Formula, Symmetry, measured, Functional, Cell volume per atom [Å^3/atom]
barium zincate, "P4/nmm, #129", BaZnO2 (P3121): volume = 16.84 Å³/atom (diffraction), SevenNet-l3i5 (machine-learned potential), 15.8